Calculated properties

Formula & Space group & Case & measured & Functional & Remark & Result \\
\hline
tetragonal Fe2 Rh1 Zr3 & P4/mmm, tetragonal & neutral Zr vacancy defect (next to 8 Fe and 6 Zr), 24-atom supercell, referenced to the pure elements & - & r2SCAN meta-GGA & - & formation energy 3.71 eV \\
hexagonal Sc5 Te3 & P6$_3$/mcm, hexagonal & substitutional Zr impurity at the Sc site (8-fold site), with 10% zirconium & - & r2SCAN meta-GGA & - & cell parameter a 8.523 Å; unit-cell edge length c 5.790 Å; average distance from the dopant site to its 8 nearest neighbors 3.012 Å; change in cell volume per atom 0.109 % \\
rhombohedral ordered In$_{0.5}$Al$_{0.5}$P$_{0.5}$Sb$_{0.5}$ & R3m, rhombohedral & neutral P vacancy defect (next to 4 Al), simulation box of 32 atoms & - & HSE06 hybrid DFT & - & calculated electronic gap between occupied and empty levels 0.000 eV \\
tetragonal Ag1 Au1 Mn1 & I4mm, tetragonal & - & - & HSE06 hybrid DFT & - & calculated band-gap energy 0.00 eV \\
Zr4Zn2S & C2/m & - & - & vdW-DF3-opt2 & - & calculated band-gap energy 0.00 eV \\
hexagonal ordered ZrBr$_{1.5}$Cl$_{1.5}$ & P$\bar{6}$2m, hexagonal & substitutional Te impurity at the Br site, on 1 of 9 sublattice sites & - & rVV10 & - & near-Fermi-level density of states (DOS, window half-width ≈ 0.4 eV) 0.229 states/eV per atom \\
rhombohedral Al1 As4 B3 & R3m, rhombohedral & substitutional Si impurity at the As site (site 4 of 4), on 1 of 16 sublattice sites & - & HSE06 hybrid DFT & - & calculated widest band gap in the vicinity of the Fermi level 0.444 eV; calculated electronic gap between occupied and empty levels 0.000 eV \\
W5Ag3 & Immm & (100) surface, 8.3 Å film & - & r2SCAN meta-GGA & - & near-Fermi-level density of states (DOS, window half-width ≈ 0.2 eV) 0.764 states/eV per atom \\
tetragonal Pt1 Si2 Ti2 & P4/mbm, tetragonal & (100)-oriented surface, thickness t = 15.4 Å & - & MGGAC & - & near-Fermi-level density of states (DOS, window half-width ≈ 0.2 eV) 0.626 states/eV per atom \\
LaCoC2 & Cc & Mn substituting for Co, 1 in 8 & - & AM05 & doubtful: it includes the strain energy of another functional's geometry & substitutional energy 0.84 eV \\
trigonal Br6 Cs2 Mn1 Sr1 & P$\bar{3}$m1, trigonal & (10$\bar{1}$0)-oriented surface, thickness t = 13.3 Å & - & SOGGA & - & electron affinity χ 2.78 eV \\
phenacite-type Li$_2$WO$_4$ & - & - & refractive index 1.658 (powder, at 589 nm, in the basal plane, grain immersion) & DFT (PBEsol) & - & mean electronic dielectric constant ε$_∞$ 2.815; long-wavelength refractive index n$_∞$ averaged over polarisation directions 1.678; linear birefringence (e-ray index minus o-ray index) 0.002 \\